Cd4ZnMgO6 (Cm) | PBEsol | avg. distance from Mg to its 4 NNs 1.969 Å | avg. distance from Cd to its 4 NNs 2.204 Å
α-SnS (Pnma), (010) surface, 8.0 Å film | PBE+rVV10L | valence band maximum below the vacuum level 5.07 eV; vs lab value: SnS (Pnma): ionisation energy 4.71 eV (single crystal, 300 K, XPS)
ScYN2 (100) surface (P4/nmm), 6.7-Å-thick slab | r²SCAN | mean nearest-neighbor separation 2.161 Å | distance between the top and bottom atomic planes of the slab 4.989 Å | separation of the closest pair of atoms 2.113 Å
TaTiCN (R3m), neutral nitrogen monovacancy (V(N)), 28-atom supercell, elemental reference states | r²SCAN | defect formation enthalpy ΔHf 2.41 eV
B2 CoTi (Pm-3m), (110) surface, 16.9 Å film | r²SCAN (remark: doubtful) | total magnetic moment per atom 0.31 μ_B/atom
fcc Ca (Fm-3m), (110) surface, 11.7 Å film | PBE | E_vac − EF 2.82 eV; vs lab value: Ca (Fm-3m): work function 2.9 eV (approximate)
HfGeSi2O8 (I-4m2) | SevenNet-l3i5 (machine-learned potential) (remark: doubtful: the cell and its end members may not have kept one structure) | HfSiO4–GeSiO4 mixing energy (I41/amd endmembers as reference) 45.12 meV/atom
GeHfSiN4 (P2_1/m) | LAK (remark: doubtful: it includes the strain energy of another functional's geometry) | formation energy -0.98 eV per atom
ω-tungsten diboride, neutral oxygen interstitial (O(i)), supercell size: 48 atoms, chemical potential limit: B-rich | PBE | defect formation enthalpy ΔHf 2.03 eV
ZnMg4O5 (001) surface (Immm), 7.5-Å-thick slab | PBEsol | electron affinity χ 3.05 eV
2H-germanium (10-10) surface, 17.3 Å film with H-terminated surfaces | PBE | calculated E_gap 0.38 eV
BiSbS2I2 (Pmc21), sheet, 1 layer | PBE+D3(BJ) | calculated E_gap 1.74 eV
Nb2Ta2C3 (11-20) surface (R3m), 4.7-Å-thick slab | PET-OMAD-S (machine-learned potential) | surface formation energy 3.35 J/m2
2H-SiC (P63mc) | PBE | a-axis lattice constant 3.092 Å | cell length c 5.074 Å | crystallographic density Dx 3.170 g/cm³ | mean nearest-neighbor separation 1.893 Å | avg. distance from Si to its 4 NNs 1.896 Å; vs lab value: a = 3.081, c = 5.037 Å (2H, 300 K), density 3.2 g/cm³ (2H wurtzite, single crystal, X-ray density, X-ray diffraction)
LiCrO2 (C2/m), F substituting for O, 1 in 16 | PBE | a-axis lattice constant 4.949 Å | lattice parameter b 2.956 Å | cell length c 5.153 Å | average of the 6 shortest interatomic distances from the doping site 2.167 Å | relative change in volume per atom 1.511 %
Sc4C3N (Pm-3m) | PBE | formation energy -0.61 eV per atom
Mo (molybdenum) (Im-3m) | optB88-vdW | Hill-averaged Poisson ratio 0.309 | longitudinal sound velocity vl (polycrystalline) 6.412 km s⁻¹ | transverse elastic wave velocity in the polycrystal 3.367 km s⁻¹ | Debye temperature derived from elastic moduli 447.0 K; vs lab value: Poisson's ratio 0.3 (bcc, 298 K), longitudinal speed of sound 6475 m/s, or 6.475 km/s (293 K), transverse speed of sound 3350 m/s (298 K), Debye temperature 450 K (compiled low-temperature limit)
AgNaH2F4 (010) surface (C2/m), 8.8-Å-thick slab | PBEsol | calculated E_gap 2.66 eV
AlIn3Pt2 (010) surface (Cmmm), 6.3-Å-thick slab | PBEsol | average DOS within approximately ±0.2 eV of the Fermi level 0.502 states/eV per atom
InAlCTe (R3m), neutral In vacancy, 28-atom cell | r²SCAN | average DOS within approximately ±0.4 eV of the Fermi level 0.210 states/eV per atom
PtSnS2Se2 (P2/m) | LDA | cell volume per atom 21.4 Å³/atom
Si3Ge3N8 (R-3m) | PBE | cell volume per atom 9.3 Å³/atom
LiZr (P4/nmm) | PW91 | cell volume per atom 21.6 Å³/atom
NbTaLi2O6 (R3), neutral oxygen monovacancy (V(O)) (site 1 of 2), 40-atom supercell, elemental reference states | WC (remark: doubtful: it includes the strain energy of another functional's geometry) | defect formation enthalpy ΔHf 6.48 eV
orthorhombic tungsten diphosphide (010) surface, 5.6-Å-thick slab | PBEsol | mean nearest-neighbor separation 2.299 Å | distance between the top and bottom atomic planes of the slab 4.578 Å | separation of the closest pair of atoms 2.220 Å
MnLi2N2 (P-3m1), carbon substituting for nitrogen (C(N)), 12.5% C-doped | r²SCAN+rVV10 | net magnetic moment of the simulation cell (spin only) 11 μ_B | maximum local spin moment 2.975 μ_B
Ni3Cu2Al5 (C2/m) | PBE | formation energy -0.46 eV per atom
Nb2CN (11-20) surface (P3m1), 6.6-Å-thick slab | vdW-DF-C09 | average DOS within approximately ±0.2 eV of the Fermi level 0.571 states/eV per atom
FeMn (P4/mmm), (101) surface, 4.0 Å film | PBEsol (remark: doubtful) | mean nearest-neighbor separation 2.281 Å | distance between the top and bottom atomic planes of the slab 1.829 Å | separation of the closest pair of atoms 2.273 Å
W3Au (Fm-3m) | TPSS | average DOS within approximately ±0.4 eV of the Fermi level 1.017 states/eV per atom
LuSc2N3 (Immm), (010) surface, 9.2 Å film | PBE | electron affinity χ 3.21 eV
CuCrS2 (R3m), (11-20) surface, 3.5 Å film | PBE | E_vac − EF 4.67 eV